Simulation summary

crystal, symmetry, system, method, remark, result, expt.
cubic calcium tin oxide, -, -, PBEsol, -, cell volume per atom 12.9 Å³ per atom, volume = 10.97 Å³/atom (diffraction)
SnZnSe2, P-6m2, -, rVV10, -, formation energy from the elements -0.38 eV atom⁻¹, -
LaIr3, R-3m, +0.8% biaxial strain in the (0001) plane, PET-MAD-S 1.6 (machine-learned potential), -, cell volume per atom 18.8 Å³ per atom, -
orthorhombic Ge1 Si3 W2, "Cmmm, no. 65", -2% uniaxial deformation along [100], PBE, -, density of states within about 0.4 eV of the Fermi energy 0.175 states/eV per atom, -
orthorhombic Hf1 N4 V1 Zr2, "Pmm2, no. 25", spins antiparallel between neighbouring (010) planes, PBE, -, cell volume per atom 11.4 Å³ per atom, -
D019 YAl3, P63/mmc, -3.6% biaxial strain in the (0001) plane, RPBE, without LO-TO splitting, highest phonon wavenumber at q = 0 (without LO–TO splitting) 299 cm-1, -
Pb3NiTe4, R3m, -, SevenNet-l3i5 (machine-learned potential), doubtful: it includes the strain energy of another functional's geometry, formation energy from the elements -0.14 eV atom⁻¹, -
tetragonal Pb5 S1 Te4, "I4/mmm, no. 139", "+2% (001) biaxial strain, out-of-plane dimension fixed", HSE06, -, calculated energy gap 0.86 eV, -
tetragonal Fe1 Mn1 O6 Pb2, "P4/mmm, no. 123", -, PBEsol, -, net magnetization 0.63 μ_B/atom, -
monoclinic Cd1 Mn1 Te2, "Cm, no. 8", -1.5% uniaxial deformation along [010], PBEsol, -, "maximum local spin moment 4.002 Bohr magnetons; strain-induced change in total energy 0.898 meV atom⁻¹; σ (uniaxial, tension positive) -0.577 GPa", -
Mg2CdZn2Te5, Imm2, -, MACE-MPA-0 (machine-learned potential), -, formation energy from the elements -0.65 eV atom⁻¹, -
orthorhombic Al1 As4 In3, "Pmm2, no. 25", -, PBE, -, unit cell dimension a 4.290 Å; b lattice parameter 8.601 Å; lattice parameter c 6.067 Å; ρ 4.978 g/cm3; mean NN distance 2.581 Å, -
tetragonal stannous oxide, -, optimized starting from the Cmca phase, PBE+D3(BJ), -, density of states within about 0.4 eV of the Fermi energy 0.043 states/eV per atom; modulus of rigidity (Hill average) 25.84 GPa; isotropic Young's modulus in the Voigt–Reuss–Hill (VRH) scheme 64.11 GPa; C11 92.74 GPa; C12 82.16 GPa; C13 13.63 GPa, -
KRbInNaCl6, F-43m, -, r2SCAN, -, formation energy from the elements -1.90 eV atom⁻¹, -
GeSi3, P2/m, +2.4% biaxial strain in the (001) plane, WC, doubtful: the gap is so narrow that the bands may be crossed or inverted, calculated lowest direct band-gap energy E_dir 0.207 eV, -
orthorhombic F7 Ga1 Li2 Mn1, "Imma, no. 74", -, PBE+U, -, net magnetization 0.00 μ_B/atom, -
Pb6S5Se, C2/m, -, r2SCAN, -, cell volume per atom 27.1 Å³ per atom, -
B1 lead(II) selenide, -, initial space group R3m, GW (G₀W₀@PBE), -, calculated energy gap 0.67 eV, "band gap = 0.26 eV (rocksalt, direct)"
orthorhombic B6 Fe3 Ir1 Ni2, "Amm2, no. 38", -, MACE-MPA-0 (machine-learned potential), -, modulus of rigidity (Hill average) 107.0 GPa; isotropic Young's modulus in the Voigt–Reuss–Hill (VRH) scheme 281.8 GPa, -
MgMn6Sn6, P6/mmm, -0.5% biaxial strain in the (0001) plane, PBEsol, -, density of states within about 0.4 eV of the Fermi energy 0.607 states/eV per atom; spin polarisation of the electronic states near the Fermi level -28.86 %; maximum local spin moment 2.284 Bohr magnetons; strain-induced change in total energy 0.827 meV atom⁻¹; average in-plane stress (σ_xx + σ_yy)/2 (tensile > 0) -1.386 GPa, "unstrained MgMn6Sn6 (P6/mmm): ordered moment = 2.29 μB (single crystal, for Mn, 5 K, single-crystal neutron diffraction)"
chromium oxide bromide, -, 2D sheet, optB86b-vdW, -, conduction-band effective mass 0.92 m_0, -
orthorhombic Ag1 Mo1, "Cmmm, no. 65", -, PBE, -, cell volume per atom 16.4 Å³ per atom, -
orthorhombic Pd1 Si1 W1, "Pnma, no. 62", -, PBE, -, unit cell dimension a 6.517 Å; b lattice parameter 3.641 Å; lattice parameter c 7.463 Å; ρ 11.94 g/cm3; mean NN distance 2.447 Å; shortest W–X distance (X in the first shell) 2.631 Å, -
In3GaSb2As2, P-4m2, -, PET-OMAD-S (machine-learned potential), -, bulk modulus K 48 GPa, -